YLuVAsO8 [I-4m2] | mBEEF | atomic volume 13.1 Å^3/atom
AlZnMgBa2 [Cm, monoclinic] | PET-OMat-S (machine-learned potential) | atomic volume 33.0 Å^3/atom
CsCl-type FeCo | EAM (force field) | atomic volume 11.4 Å^3/atom; vs measured: volume 11.66 Å³/atom (diffraction)
Li2KBP2 [I4/mmm, tetragonal] | PBEsol | reciprocal of the direction-averaged inverse hole effective mass 0.471 mₑ | isotropic shear modulus μ (Hill approximation) 9.65 GPa | Hill Young's modulus EH 26.25 GPa | stiffness matrix element C11 57.31 GPa | stiffness matrix element C12 9.22 GPa
CsKIn2Pb2 [P4mm] | PBEsol | K0 16 GPa
AgNaF2 [P2_1/m, monoclinic], uniaxial strain ε = -1% along [100] | GW (G₀W₀@HSE06) | calculated Eg (direct) 4.614 eV
Mg2TaO3 [P-3m1] | r2SCAN | K0 210 GPa
ZrTi4N4 [I4/m, tetragonal], -3% equibiaxial strain in (001) | r2SCAN | lowest q = 0 optical phonon frequency ν_opt (minus sign if imaginary) 200.1 cm⁻¹
WTa2VC3 [R3m] | PBEsol | lowest q = 0 optical phonon frequency ν_opt (minus sign if imaginary) 60.49 cm⁻¹ | phonon-limited in-plane resistivity ρab at 300 K 46.35 μΩ·cm | c-axis electron-phonon resistivity at 300 K 69.87 μΩ·cm | λe-ph 0.501 | electron MFP at 300 K 3.375 nm
ScAg4Al [F-43m] | SevenNet-0 (machine-learned potential) | isotropic shear modulus μ (Hill approximation) 22.10 GPa | Hill Young's modulus EH 61.79 GPa | stiffness matrix element C11 116.0 GPa | stiffness matrix element C12 93.21 GPa | stiffness matrix element C44 34.35 GPa | Hill-averaged Poisson ratio 0.398
AlZr2Zn3Ir6 [Immm, orthorhombic] | PBEsol | electronic density of states near the Fermi level (within about 0.4 eV) 0.238 states/eV per atom | isotropic shear modulus μ (Hill approximation) 91.18 GPa | Hill Young's modulus EH 241.7 GPa | highest Γ-point phonon frequency of the simulation cell 356.7 cm⁻¹ | E_mix (ref. Ir2ZnAl and Ir2ZnZr, both Fm-3m) -13.80 meV/atom | Hill-averaged Poisson ratio 0.326
B4PAs2Sb [Pmm2, orthorhombic] | GFN1-xTB (tight binding) | longitudinal wave speed cL in a polycrystal 7.548 km/s | S-wave velocity of the polycrystalline material 4.650 km/s | elastic-constant Debye temperature TD 640.3 K